crystal & space group & system & theory & cell volume per atom [Å³/atom] & measured \\
\hline
HfZrCoP & Pm & 1 + 1 superlattice & DFT-PBE & 16 & - \\
Cd4BiAsCl2 & P3m1 & 2 + 2 superlattice & DFT-PBE & 33 & - \\
caesium calcium chloride & P6_3/mmc & - & DFT-PBE & 35 & - \\
ordered MoTe0.5S0.5Se & R3m & 1 + 1 superlattice & DFT (LDA) & 20 & - \\
Na6ZnAlSn & Cm & 1 + 1 superlattice & SevenNet-l3i5 (machine-learned potential) & 28 & - \\
Nb2S2TeSe & R3m & 1 + 1 superlattice & PBE+D3(BJ) & 21 & - \\
SnPbGeSi & P-4m2 & 4 + 4 superlattice & SevenNet-0 (machine-learned potential) & 31 & - \\
ordered SnPbS0.5Se1.5 & Pm & 4 + 4 superlattice & rev-vdW-DF2 & 28 & - \\
cubic strontium difluoride & Fm-3m & - & DFT-PBE & 17 & volume = 15.54 Å³/atom (diffraction) \\
TiGaAl2As4 & P-4m2 & - & DFT-PBE & 24 & - \\
ordered Cd0.5Hg0.5S & P3m1 & 2 + 2 superlattice & CHGNet 0.3.0 (machine-learned potential) & 27 & - \\
Li2CuAgF4 & P-3m1 & 2 + 2 superlattice & DFT-PBEsol & 10 & - \\